Simulation summary

DFT (PBEsol) gives Zr substituting for Sc in rock-salt ScP (Fm-3m) (12.5% Zr) an a-axis length of 5.248 Å, an average bond length at the dopant site (6 nearest neighbors) of 2.626 Å and a lattice volume change on a per-atom basis of -0.314 %. Measurements on InPd2La (P63/mmc) find a volume of 21.84 Å³/atom (293 K, diffraction). DFT (PBEsol) predicts that InPd2La (P63/mmc) has an average volume per atom of 21.3 Å^3/atom. r2SCAN meta-GGA gives a 2D sheet of MoWS3Se (Cm) (1 layer) a theoretical E_g (direct) of 1.889 eV. Experimentally, bulk SiO2 (P42/mnm) has an optical gap of 8.75 eV (single crystal, 290 K, optical absorption threshold). PBE0@PBE predicts that the (110) surface of silica (C2221) (4.3 Å film) has a theoretical E_g (direct) of 8.263 eV. PBE0@PBE predicts that the (010) surface of Al2GeSiO7 (Cm) (7.8 Å film) has an ionization potential (IP) of 9.10 eV. LAK gives PZT 50/50 (I4mm) a theoretical largest energy gap near the Fermi level of 2.836 eV and a theoretical highest occupied to lowest unoccupied eigenvalue gap of 2.836 eV. SevenNet-0 (machine-learned potential) predicts that HfZr2Ti3N6 (C2/m) has a B_0 of 276 GPa. DFT (PBEsol) predicts that Al3Cu (Pm-3m) has a DOS within ~0.2 eV of E_F of 0.351 states/eV per atom and a Fermi velocity averaged over the Fermi surface of 12.80 10⁵ m/s. DFT (PBE) gives the (100) surface of TiHfN (Pmn21) (7.8 Å film) (remark: doubtful: it includes the strain energy of another functional's geometry) a surface energy σ of 2.42 J/m². DFT (PBEsol) predicts that Sn5Si3 (P-43m) has an average volume per atom of 29.2 Å^3/atom. PBE+D2 predicts that NbOBrI (C2) (remark: doubtful: it includes the strain energy of another functional's geometry) has a formation energy per atom of -1.62 eV/atom. DFT (PBE) predicts that Sc2CS (P3m1) has a theoretical E_g (direct) of 1.344 eV. DFT (PBE) gives the (0001) surface of Pd2Rh (P-3m1) (20.2 Å film) a work function φ of 5.08 eV. DFT (PBEsol) gives MoCrRe2O12 (I4/mmm) an average volume per atom of 12.8 Å^3/atom. SevenNet-l3i5 (machine-learned potential) predicts that the P_O defect in iridium oxide (P42/mnm) (1 in 16) has a substitution energy E_sub of 2.49 eV. PBE+D3(BJ) gives a 2D sheet of AgP2BiSe6 (R-3) (1 layer) (remark: doubtful) an electron affinity of 4.16 eV.